When the (111) facet of CeIrZn2 (#63) is calculated with r2SCAN meta-GGA, the work function φ is 3.3 eV.
We ran r2SCAN meta-GGA on AlFe5Ga2 (#139) and found that its atomic volume is 13 Å3/atom.
When C8Hf15N8Nb (#1) is calculated with r2SCAN meta-GGA, the bulk modulus B is 264 GPa.
Measurements on Mg2Si (Fm-3m) find a volume of 21.22 Å³/atom (diffraction). When Mg2Si (#225) is calculated with r2SCAN+rVV10, the atomic volume is 21 Å3/atom.
When AsCaK (#129) is calculated with r2SCAN meta-GGA, the net magnetic moment μ is 0.0 μB per atom.
When the (111) facet of Ge2Lu (#63) is calculated with r2SCAN meta-GGA (remark: on (111), next to Ge and Lu), the DFT-r2SCAN reaction barrier for H2 dissociation from the adsorbed molecular precursor is 0.80 eV, the DFT-r2SCAN reaction barrier for H2 dissociation starting from the free molecule and clean surface is 0.585 eV, the energy of dissociatively adsorbed H2 with adjacent fragments, using the r²SCAN functional is 0.15 eV and the r²SCAN transition state energy for dissociative chemisorption of H2 is 0.58 eV.
We ran r2SCAN meta-GGA on MnNbSe5 (P21/m) and found that its G-modulus is 16 GPa and its E is 39 GPa.
We ran r2SCAN meta-GGA on Gd2Se5U (#62) (remark: the magnetic order is undecided) and found that its largest site-resolved magnetic moment is 7.01 μ_B, its saturation magnetization is 0.00 T and its energy by which FM order is favored over the best competing order is -2 meV per magnetic atom.
As measured, Sn3Y5 (P63/mcm) has a formation enthalpy of -582.4 kJ/mol (calorimetry). When Sn3Y5 (#193) (spin polarisation off) is calculated with r2SCAN+rVV10, the heat of formation is -0.9 eV per atom.
We ran HSE06+D3 on Bi2S2Se (#62) and found that its computed lowest direct bandgap is 1.51 eV, its computed Eg (with SOC) is 1.04 eV, its density ρ is 7.59 g/cm³ and its energy relative to competing phases is 0 meV per atom.
When the (102) facet of LaNiSb2 (#129) (spin polarisation off) is calculated with r2SCAN+rVV10, the surface energy is 0.9 J m⁻².
We ran r2SCAN meta-GGA on the (112) facet of Cu5Ga2Pd (#115) and found that its work function φ is 4.8 eV.
When Ca5Pd2Sb (#140) is calculated with r2SCAN meta-GGA, the heat of formation is -0.8 eV per atom.
When the (110) facet of CaSn4Te5 (#139) is calculated with band alignment in G0W0 (on r2SCAN's bands) (remark: about 0.8 eV more on a face of like energy), the E_vac − E_VBM at the G0W0 level is 4.51 eV, the G0W0 electron affinity is 3.88 eV, the G0W0 valence band offset (hole barrier) from InP at the most stable surface is -1.48 eV and the lower of the electron and hole barriers from InP (G0W0) is -1.48 eV.
We ran r2SCAN meta-GGA on Ir7N16Pd (#1) and found that its net magnetic moment μ is 0.0 μB per atom.
We ran r2SCAN meta-GGA on C18Ga17Nb36Si (#187) and found that its bulk modulus B is 189 GPa.
When Ca12PdV7O32 (P1) is calculated with r2SCAN meta-GGA, the G-modulus is 37 GPa and the E is 98 GPa.
When the (001) facet of Cu5Pt5Sr2 (#47) is calculated with PET-MAD, the machine learning force field (MLFF) energy of nondissociative CO2 adsorption at MLFF-relaxed geometries is -1.40 eV.
We ran r2SCAN meta-GGA on the (110) facet of CaSc2Se4 (#10) and found that its surface energy is 0.6 J m⁻².
When BeCu (#221) is calculated with r2SCAN meta-GGA, the spin polarization of the current (negative for minority spin) is 0.00 %, the lowest plasma frequency ωp along any direction is 9.73 eV, the free-carrier plasma frequency along the direction where it is highest is 9.73 eV, the ρ0λ is 6.3 10⁻¹⁶ Ω m², the (ρλ)_min (best transport axis) is 6.3 10⁻¹⁶ Ω m² and the resistivity–mean free path product along the least favorable axis is 6.3 10⁻¹⁶ Ω m².
We ran HSE06 hybrid DFT on DyClF2 (P21/m) (remark: 4f levels left out) and found that its computed band-gap energy is 6.8 eV.
We ran r2SCAN+rVV10 on CuLaSe2 (#14) and found that its bulk modulus B is 67 GPa.
We ran r2SCAN+rVV10 on the (001) surface of BiIn2Se4I (Pnma) and found that its surface energy is 0.2 J m⁻².
We ran r2SCAN meta-GGA on Fe3Ge2Mn3 (#187) and found that its heat of formation is 0.0 eV per atom.
We ran DFT-LDA on the (110) facet of N2TaZr (#123) and found that its surface energy is 1.6 J m⁻².
When Lu3Ni2Ga4 (P-6) is calculated with r2SCAN meta-GGA, the net magnetic moment μ is 0.0 μB per atom.
We ran r2SCAN meta-GGA on ZrTi5N6 (C2/m) and found that its atomic volume is 10 Å3/atom.
We ran r2SCAN+rVV10 on La2Zn5Al (Amm2) and found that its G-modulus is 44 GPa and its E is 109 GPa.
We ran r2SCAN meta-GGA on CuPt5S8 (#216) and found that its net magnetic moment μ is 0.0 μB per atom.
When defect chalcopyrite Al2HgSe4 (#82) is calculated with HSE06 hybrid DFT, the computed band-gap energy is 2.5 eV.
We ran r2SCAN meta-GGA on BeRe2O8 (P-3m1) and found that its atomic volume is 14 Å3/atom.
When GeIrO4 (#65) is calculated with r2SCAN meta-GGA (remark: the magnetic order is undecided), the largest site-resolved magnetic moment is 0.36 μ_B, the saturation magnetization is 0.00 T, the absolute DOS spin polarization at EF is 0.00 % and the energy by which FM order is favored over the best competing order is -4 meV per magnetic atom.